Computed values

LDA predicts that SnSi2 (P3m1) has a V/N of 24 Å³/atom.
PBE gives BaSrTi2O6 (Pmm2) a V/N of 13 Å³/atom.
PET-MAD-S 1.6 (machine-learned potential) predicts that Bi2CdPb (P-4m2, No. 115) (remark: doubtful: it relaxed to a cell whose proportions differ from the given one's by over 8%) has an elastic modulus C<sub>44</sub> of 16.14 GPa and a Hill-averaged Poisson ratio of 0.397.
LDA gives Co2NiAl (Pmmm) (on the lattice of Co2PtAl) a total magnetic moment per atom of 0.7 Bohr magnetons per atom.
LDA predicts that NbFeB (P-62m) has a V/N of 11 Å³/atom. Experimentally, NbFeB (P-62m) has a volume of 11.22 Å³/atom (diffraction).
PBE+U predicts that LiGd<sub>5</sub>Te<sub>8</sub> (I-4) has a unit-cell parameter a of 9.350 Å and a unit-cell parameter c of 9.506 Å.
PBEsol predicts that MgZn3O4 (P3m1) (+1% biaxial strain in the (11-20) plane, other dimensions held) has an electron band mass of 0.19 m0.
PBEsol predicts that ZrN (Fm-3m) (at 9 GPa) has an elastic modulus C<sub>44</sub> of 130.8 GPa, a Hill-averaged Poisson ratio of 0.259, a longitudinal acoustic velocity (polycrystalline average) of 8.443 km/s, a polycrystalline transverse sound velocity of 4.817 km/s and an elastic-constant Debye temperature T<sub>D</sub> of 707.7 K. Measurements on ZrN (B1, Fm-3m) at ambient pressure find a Debye temperature of 515 K (calorimetric, computed per mole of metal atoms, not per mole of all atoms, low-temperature specific heat). Measurements on ZrN (Fm-3m) at ambient pressure find a Poisson's ratio of 0.25. Measurements on ZrN (rock salt, Fm-3m) at ambient pressure find a C44 of 138 GPa.
SevenNet-l3i5+D3(BJ) (machine-learned potential) predicts that In<sub>2</sub>GeSiO<sub>7</sub> (Cm) (-0.75% strain applied along the [100] axis) has an E<sub>strained</sub> − E<sub>unstrained</sub> of 0.235 meV per atom and an axial stress under uniaxial loading (tensile positive) of -0.773 GPa.
LDA predicts that Mg<sub>2</sub>ZnO<sub>3</sub> (P3m1) (-0.8% (0001) biaxial strain) has an electron band mass of 0.33 m0.
SevenNet-l3i5 (machine-learned potential) gives Fe<sub>2</sub>CoNi (Fm-3m) a Hill shear modulus of 51.08 GPa, a VRH Young's modulus of 141.9 GPa, an elastic modulus C<sub>11</sub> of 214.2 GPa, an elastic modulus C<sub>12</sub> of 212.0 GPa, an elastic modulus C<sub>44</sub> of 165.1 GPa and a Hill-averaged Poisson ratio of 0.389.
PET-MAD-S 1.6 (machine-learned potential) gives Hg<sub>2</sub>SnSe<sub>2</sub>Te (P3m1) (1.5 GPa) a V/N of 26 Å³/atom.
SevenNet-0 (machine-learned potential) gives NaBiTi<sub>2</sub>O<sub>6</sub> (bismuth sodium titanate) (P4mm) (4 GPa) a V/N of 12 Å³/atom.
PBE gives Ba<sub>2</sub>ZrTiO<sub>6</sub> (Pmm2) (-0.5% (010) biaxial strain) an electron band mass of 0.75 m0.
SevenNet-l3i5+D3(BJ) (machine-learned potential) predicts that 6H-zinc sulphide (P63mc (form 2) before relaxation) has a V/N of 20 Å³/atom. Experiment gives ZnS (4-layer polytype, P63mc) a volume of 19.81 Å³/atom (diffraction).
SevenNet-l3i5 (machine-learned potential) predicts that cubic lead hafnate (5 GPa) has a Hill shear modulus of 87.68 GPa, a VRH Young's modulus of 227.4 GPa, an elastic modulus C<sub>11</sub> of 355.2 GPa, an elastic modulus C<sub>12</sub> of 102.4 GPa, an elastic modulus C<sub>44</sub> of 68.39 GPa and a Hill-averaged Poisson ratio of 0.297.
MACE-MPA-0 (machine-learned potential) gives In5GaPAs5 (P3m1) a Hill shear modulus of 22.28 GPa, a VRH Young's modulus of 58.76 GPa, an elastic modulus C<sub>11</sub> of 89.80 GPa, an elastic modulus C<sub>12</sub> of 39.23 GPa, an elastic modulus C<sub>13</sub> of 32.04 GPa and an elastic modulus C<sub>33</sub> of 100.3 GPa.
LDA predicts that Sn<sub>2</sub>GeTe<sub>3</sub>S<sub>2</sub>Se (P3m1) (remark: doubtful: it includes the strain energy of another functional's geometry) has a ΔH<sub>f</sub> of -0.1 eV/atom.
r2SCAN predicts that MgCuSn (F-43m) has a lowest zone-center optical phonon frequency (negative if imaginary) of 163.2 cm^-1.
EAM (force field) gives Fe<sub>3</sub>Co<sub>2</sub> (C2/m) (+2% (010) biaxial strain) an E<sub>strained</sub> − E<sub>unstrained</sub> of 4.252 meV per atom and a mean in-plane stress σ<sub>∥</sub> (positive = tensile) of 3.059 GPa.
WC gives Ge2SSe (Pmn21) a calculated band gap of 0.8 eV. As measured, Ge2SSe (alloy, Pnma) has a band gap of 1.28 eV (optical absorption).
GFN1-xTB (tight binding) predicts that ordered Sn<sub>0.125</sub>Ge<sub>0.625</sub>Si<sub>0.25</sub> (R3m) (4.5 GPa) has a DOS within ~0.2 eV of E<sub>F</sub> of 0.072 states/eV per atom.
PBE+D3(BJ) predicts that BiSbSTe<sub>2</sub> (R3m) has an electron band mass of 0.23 m0.
LDA predicts that alpha-silicon nitride (+0.8% (0001) biaxial strain) has a hole conductivity effective mass (directional harmonic mean) of 1.317 m0, an E<sub>strained</sub> − E<sub>unstrained</sub> of 1.922 meV per atom and a mean in-plane stress σ<sub>∥</sub> (positive = tensile) of 3.861 GPa.
PBEsol gives InGa<sub>3</sub>As<sub>3</sub>Bi (Amm2) a V/N of 26 Å³/atom.
PBEsol predicts that ordered PbSe<sub>0.4</sub>Te<sub>0.6</sub> (C2/m) (remark: doubtful) has an electron band mass of 0.13 m0.
HSE06@PBE predicts that InGaAl2O6 (No. 146) (uniaxial strain ε = -3% along [11-20]) has a calculated E<sub>g</sub> (direct) of 4.823 eV.
PBEsol gives ZrVGe<sub>4</sub> (F222) (remark: doubtful: the k-mesh, or the interpolation on it, may be too coarse) a DOS within ~0.2 eV of E<sub>F</sub> of 0.402 states/eV per atom.
MACE-MPA-0 (machine-learned potential) gives Ti<sub>7</sub>V (P-6m2) a ΔH<sub>f</sub> of 0.1 eV/atom.
PBE predicts that La<sub>4</sub>Y<sub>2</sub>O<sub>9</sub> (C2/m) has a V/N of 16 Å³/atom.
PBE gives RuNiGe<sub>2</sub> (P4/mmm) (+3% (001) biaxial strain) (remark: without LO-TO splitting) an ω<sub>max</sub>(Γ) of 244 cm^-1.
r2SCAN+rVV10 predicts that Sn6GeSi9 (R3m) (remark: doubtful: it includes the strain energy of another functional's geometry) has a ΔH<sub>f</sub> of 0.2 eV/atom.